Be₂Ag₄SiGeSe₈ (Amm2); DFT (r2SCAN); mean electron mass 0.15 electron masses
CaGaAsO (P63mc), +2.25% shear strain between [0001] and [1-100]; hybrid DFT (HSE06); theoretical band gap 2.43 eV
Zr3O (R-3c), +0.75% uniaxial strain along [11-20]; DFT (r2SCAN); lattice constant a 5.654 Å; lattice constant c 15.56 Å; density 6.667 g/cm³; mean distance to the nearest neighbour 2.268 Å; shortest distance from O to its first shell of neighbours 2.263 Å; longest distance from O to its first shell of neighbours 2.279 Å [observed: unstrained Zr3O (R-3c): a = 5.63, c = 15.592 Å (diffraction)]
NiPt (P2/m), +2% uniaxial strain along [001]; DFT-PBEsol; net moment 0.50 μB per atom [observed: unstrained NiPt (disordered, Fm-3m): saturation moment per atom = 0.25 μB (disordered, vibrating sample magnetometer)]
BaRuO3 (P63mc); SOGGA; density of states within about 0.2 eV of the Fermi level 0.701 states/eV per atom
InSe2 (P1); DD-r²SCANH; theoretical band gap 1.48 eV
RbKOsO₂F₄ (Cm), at 16 GPa; HSEsol; theoretical smallest direct gap 3.081 eV
FeCo₃Pt₃ (Cm); EAM (force field); bulk modulus 209 GPa
hcp Kr, at 1.5 GPa; rVV10; volume 35.9 Å³ per atom
AgSbGa₂S₅, two-dimensional (2D) nanosheet, +1% biaxial strain in its plane; DFT (r2SCAN) (remark: doubtful: the k-mesh, or the interpolation on it, may be too coarse); work function 3.87 eV
TlCu₂InCl₆ (R-3); DFT-PBEsol; mean electron mass 0.39 electron masses
TiPdSi₂ (Pmmm); WC; density of states within about 0.2 eV of the Fermi level 0.470 states/eV per atom; mean Fermi velocity 4.375 10⁵ m/s
Y6In3O2 (I4/mmm); hybrid DFT (HSE06); elastic constant C33 102.9 GPa; elastic constant C44 27.46 GPa; Poisson's ratio (Hill average) 0.295; longitudinal speed of sound in a polycrystal 4.475 km/s; transverse speed of sound in a polycrystal 2.412 km/s; elastic Debye temperature 275.6 K
ordered Cs₀.₅Rb₀.₅F₂ (I4₁/amd); MS-B86bl (remark: doubtful: it includes the strain energy of another functional's geometry); energy of formation -1.57 eV per atom
Co₃Sb (Pm-3m); PET-OMat-S (machine-learned potential); longitudinal speed of sound in a polycrystal 5.260 km/s; transverse speed of sound in a polycrystal 2.880 km/s; elastic Debye temperature 410.0 K
B₄BiAsSb₂ (Amm2), -0.8% biaxial strain in the (001) plane; DFT (LDA); median energy of the optical transitions 4.562 eV